DFT results

Formula, Symmetry, Case, Functional, Remark, Result, experimental value
Sr₂Cu₆P₅, I4/mmm, (107) slab, r2SCAN, -, surface energy 0.59 J/m2, -
GeV₄Te₄S₄, F4̄3m, -, r2SCAN, -, bulk modulus 40 GPa, -
Mn₂FeB₂, P4/mbm, -, r2SCAN, -, magnetic moment 1.31 μB/atom, -
L21 Co₂FeSi, -, (331) slab, r2SCAN, -, work function 4.37 eV, -
Ti₂NbC₃, P3̄m1, "double counting: fixed, bands: pbesol, kelvin: 600", PBEsol+DMFT at 600 K with a fixed double counting, -, "magnetic ions' share of the states at the poorer edge of the gap by DMFT, taken as 0 if there is no gap or a wide band sets it 0.00 %", -
CoTeO4, P21/c, -, HSE06, -, volume 11.1 Å³/atom, -
YCoNi, Imma, (211) surface, r2SCAN, -, work function 3.38 eV, -
SrGa₄Se₇, Pmn2₁, (100) slab, r2SCAN, -, surface energy 0.45 J/m2, -
Co₂B, I4/mcm, -, r2SCAN, -, volume 8.6 Å³/atom, volume 8.85 Å³/atom (diffraction)
ordered Ta₀.₅Nb₀.₅O₂, C2/m, -, r2SCAN, -, mean voltage with Li down to 0.05 V 0.81 V; capacity for Li down to 0.05 V 635 mAh/g; change of volume with Li down to 0.05 V 89 %, -
CuMnTeO6, P42nm, (210) surface, r2SCAN, -, surface energy 1.07 J/m2, -
FeCo₅Ga₆, Immm, -, r2SCAN, -, volume 11.8 Å³/atom, -
ZrNiSi₂, Cmcm, -, "r2SCAN, harmonic", -, "lowest optical phonon at Γ (negative if imaginary) by r2SCAN 121 cm⁻¹; highest phonon at Γ without the LO shift by r2SCAN 497 cm⁻¹; lowest phonon among the waves that double the cell (negative if imaginary) by r2SCAN 59 cm⁻¹; most imaginary phonon (negative, or 0 if there is none) by r2SCAN 0 cm⁻¹; top of the phonon spectrum by r2SCAN 514 cm⁻¹; mean phonon frequency by r2SCAN 261 cm⁻¹", -
Fe5Ge2, R-3m, (10-14) surface, r2SCAN+rVV10, -, surface energy 1.96 J/m2, -
NaMgAs, P4/nmm, -, diffusion Monte Carlo on cohesion (with LDA's fixed nodes), -, cohesive energy by diffusion Monte Carlo 2.61 eV per atom, -
gibbsite Al(OH)₃, -, -, derived from the RPA on the volume (on r2SCAN's orbitals), -, density by the RPA 2.406 g/cm³, "density 2.42 g/cm³ (monoclinic, 298 K)"
cubic perovskite KCaCl₃, -, -, the RPA on the bulk modulus (on r2SCAN's orbitals), -, bulk modulus by the RPA 28.4 GPa, -
HfPdAl, Amm2, -, the learned potential PET-OMATPES (at r2SCAN's structures), -, formation energy by a learned potential -0.691 eV per atom; height above the mixture of other formulas by a learned potential 51 meV per atom; pressure by a learned potential at DFT's cell -0.8 GPa, -
LiZnSb, F4̄3m, -, r2SCAN, -, largest longitudinal piezoelectric stress coefficient 0.81 C/m²; largest longitudinal piezoelectric strain coefficient 10.8 pC/N; largest longitudinal piezoelectric voltage coefficient 62.0 mV m/N; largest piezoelectric shear coefficient 18.7 pC/N; hydrostatic piezoelectric coefficient 0.0 pC/N; largest coupling of a longitudinal thickness vibration 4.0 %, -
Hg3ZnTe4, I-42m, -, r2SCAN, -, magnetic moment 0.00 μB/atom, -
Co4AlGe3, R3, (21-31) surface, r2SCAN, -, surface energy 1.65 J/m2, -
Ga₄Ge₃O₁₂, P1̄, -, r2SCAN+rVV10, -, magnetic moment 0.00 μB/atom, -
LiBa2ZnFeN3, Cc, (010) surface, r2SCAN, -, surface energy 0.74 J/m2, -
SbO(PO₄), C2/c, -, "diffusion Monte Carlo on cohesion (with LDA's fixed nodes, against r2SCAN)", -, correction by diffusion Monte Carlo to the cohesive energy 0.07 eV per atom, -
LiTa₃O₈, Pma2, nonmagnetic calculation, r2SCANh, -, theoretical band gap 3.76 eV, -
Cs₃OBr, Pm3̄m, -, r2SCAN, -, shear modulus 9 GPa; Young's modulus 23 GPa, -
spinel Co3Se4, Fd-3m, -, r2SCAN+rVV10, the magnetic order is undecided, magnetic moment 0.00 μB/atom, -
ScCoGa4, Cmcm, -, "PBEsol+DMFT at 600 K with a fixed double counting, paramagnetic", -, "paramagnet's gap by DMFT 0.0 eV; mass enhancement by DMFT 1.14; electronic heat capacity coefficient γ by DMFT, per formula unit 6.2 mJ/(mol K²); largest instantaneous local moment along one axis by DMFT 1.35 μB; paramagnet's largest lasting local moment along one axis by DMFT 0.09 μB", -
ZrMoN₂, P6₃/mmc, -, r2SCAN, -, bulk modulus 289 GPa, -
Ca₂Zn₃Pb₆, Cmcm, -, r2SCAN, -, volume 26.9 Å³/atom, -
V2AlN, P63/mmc, -, r2SCAN, -, formation energy -0.90 eV/atom, -
Fe₅Co₄Ge, R3̄m, "double counting: fixed, bands: r2scan, kelvin: 600", r2SCAN+DMFT at 600 K with a fixed double counting, -, "magnetic ions' share of the states at the poorer edge of the gap by DMFT, taken as 0 if there is no gap or a wide band sets it 0.00 %", -